DFT results

crystal  space group  expt.  theory  remark  result
diopside (MgCaSi2O6)  C2/c, monoclinic  a = 9.743, b = 8.923, c = 5.251 Å (on the paper's own axes)  RPBE  -  a-axis length 10.023 Å; cell length b 9.168 Å; c lattice constant 5.399 Å; β angle 107.07 degrees
Fe3Al2Si4  Cmcm  a = 3.669, b = 12.385, c = 10.147 Å (293 K, diffraction, on the paper's own axes)  DFT (PBE)  -  a-axis length 3.655 Å; cell length b 12.217 Å; c lattice constant 10.076 Å
β-UO3  -  -  HSE06+D3  it relaxed far from the starting structure  a-axis length 4.069 Å; cell length b 14.082 Å; c lattice constant 10.022 Å; β angle 99.83 degrees
NaCl-type TmAs  -  a = 5.711 Å (NaCl type)  DFT (r2SCAN)  -  a-axis length 5.718 Å
TmPt2  Fd-3m  a = 7.556 Å (diffraction)  vdW-DF-cx  -  a-axis length 7.557 Å
rock-salt LiBr  Fm-3m, cubic  a = 5.49 Å (NaCl structure, x-ray diffraction)  DFT (r2SCAN)  -  a-axis length 5.480 Å
ZrCl4  P2/c, monoclinic  a = 6.361, b = 7.407, c = 6.256 Å (X-ray diffraction, on the paper's own axes)  r2SCAN+rVV10  -  a-axis length 6.307 Å; cell length b 7.341 Å; c lattice constant 6.214 Å; β angle 109.05 degrees
LiAl(PO4)(OH)  P-1  a = 5.18, b = 7.15, c = 5.04 Å (triclinic montebrasite, structure determination from earlier work, on the paper's own axes)  r2SCAN0  -  a-axis length 5.004 Å; cell length b 5.157 Å; c lattice constant 7.000 Å; lattice angle α 106.54 degrees; β angle 109.41 degrees; γ 97.82 degrees
CrCs2O4  Pnma, orthorhombic  a = 8.363, b = 6.226, c = 11.135 Å (diffraction, on the paper's own axes)  PBE+D3  -  a-axis length 8.466 Å; cell length b 6.326 Å; c lattice constant 11.280 Å
Heusler MnRu2Si  Fm-3m, cubic  a = 5.887 Å (powder)  BEEF-vdW  -  a-axis length 5.925 Å
low-BaSi2O5  -  a = 13.538, b = 7.696, c = 4.636 Å (powder XRD, on the paper's own axes)  hybrid DFT (HSE06)  -  a-axis length 13.564 Å; cell length b 7.717 Å; c lattice constant 4.666 Å
Na2CdGe2Se6  Cc  -  vdW-DF-cx  -  a-axis length 7.578 Å; cell length b 13.266 Å; c lattice constant 12.106 Å; β angle 98.67 degrees
bixbyite Dy2O3  -  a = 10.63 Å (D5_3 (bixbyite type))  r2SCAN0  -  a-axis length 10.562 Å
Al20Ti2La  Fd-3m, cubic  a = 14.771 Å (298 K, diffraction)  r2SCAN0  -  a-axis length 14.616 Å
MnP-type IrSi  -  a = 5.558, b = 3.211, c = 6.273 Å (diffraction, on the paper's own axes)  r2SCAN+rVV10  -  a-axis length 5.535 Å; cell length b 3.231 Å; c lattice constant 6.269 Å
zinc-blende CdSe  F-43m, cubic  a = 6.04 Å (zincblende, 298 K)  DFT (PBE)  -  a-axis length 6.196 Å
orthorhombic Ca2Ge  -  a = 7.734, b = 4.834, c = 9.069 Å (diffraction, on the paper's own axes)  r2SCAN+rVV10  -  a-axis length 7.604 Å; cell length b 4.819 Å; c lattice constant 8.983 Å
AgCs2F4  Cmce, orthorhombic  -  DFT (PBEsol)  -  a-axis length 14.212 Å; cell length b 6.388 Å; c lattice constant 6.388 Å
In5RhCe  P4/mmm, tetragonal  a = 4.656, c = 7.542 Å (single crystal, single-crystal diffraction)  r2SCANh  -  a-axis length 4.672 Å; c lattice constant 7.560 Å
marcasite-type OsP2  -  a = 5.101, b = 5.902, c = 2.918 Å (diffraction, on the paper's own axes)  vdW-DF3-opt2  -  a-axis length 5.118 Å; cell length b 5.922 Å; c lattice constant 2.937 Å
ScCu2  I4/mmm  -  HSE06+D3  -  a-axis length 3.221 Å; c lattice constant 8.225 Å
TiCu3LiS4  P-43m, cubic  a = 5.506 Å (single crystal, 293 K, single-crystal X-ray diffraction)  AM05  -  a-axis length 5.438 Å
EuB6  Pm-3m, cubic  a = 4.17 Å (cubic)  RPBE  -  a-axis length 4.188 Å
GaSm4SbS9  Aea2, orthorhombic  a = 13.64, b = 13.983, c = 14.166 Å (293 K, diffraction, on the paper's own axes)  BEEF-vdW  -  a-axis length 13.805 Å; cell length b 14.208 Å; c lattice constant 14.418 Å
defect chalcopyrite In2HgTe4  -  a = 6.186, c = 12.37 Å (defect chalcopyrite, 298 K, structure assignment marked uncertain)  r2SCAN+D3  -  a-axis length 6.294 Å; c lattice constant 12.471 Å
orthorhombic perovskite ScTbO3  -  a = 5.454, b = 5.723, c = 7.915 Å (orthorhombic perovskite, single crystal, Pbnm setting, on the paper's own axes)  vdW-DF-cx  -  a-axis length 5.718 Å; cell length b 7.874 Å; c lattice constant 5.416 Å
BaV2O5(SeO3)  Pnma  a = 13.929, b = 5.379, c = 8.985 Å (296 K, diffraction, on the paper's own axes)  MS2  -  a-axis length 14.127 Å; cell length b 5.357 Å; c lattice constant 9.028 Å
Mo5Ge3  P6_3/mcm, hexagonal  -  vdW-DF3-opt2  -  a-axis length 7.414 Å; c lattice constant 5.115 Å
InSb2Se4Br  C2/m, monoclinic  a = 20.772, b = 4.002, c = 11.939 Å (293 K, X-ray diffraction, on the paper's own axes)  r2SCAN+D4  -  a-axis length 21.003 Å; cell length b 4.008 Å; c lattice constant 12.122 Å; β angle 118.72 degrees
In3CuK2Se6  C2/c, monoclinic  -  vdW-DF-cx  -  a-axis length 11.473 Å; cell length b 11.479 Å; c lattice constant 21.408 Å; β angle 97.88 degrees
ScCo2  Fd-3m  a = 6.921 Å (C15 Cu2Mg type)  PBE+D3  -  a-axis length 6.807 Å
NiYC2  Amm2, orthorhombic  a = 3.573, b = 4.508, c = 6.035 Å (orthorhombic CeNiC2-type, Amm2 setting, powder XRD, on the paper's own axes)  revTPSS  -  a-axis length 3.565 Å; cell length b 4.492 Å; c lattice constant 5.988 Å